Calculated properties

Task: estimate the r²SCAN result for AgCuGa$_2$S$_2$Te$_2$ [C2, no. 5].
Answer: mean atomic volume 24.2 Å³ per atom

Task: estimate the r²SCAN result for Pt$_2$Al$_3$ [I4/mmm, no. 139].
Answer: mean atomic volume 14.7 Å³ per atom

Measurements on unstrained VRu (Pm-3m) find a volume of 13.50 Å³/atom (diffraction).
Task: estimate the HSE06 result for CsCl-type VRu (+1.5% uniaxial strain parallel to [111]).
Answer: mean atomic volume 13.1 Å³ per atom

Q: What does LDA give for RbNa$_2$Bi [Fm-3m, no. 225]?
A: The mean atomic volume is 29.6 Å³ per atom.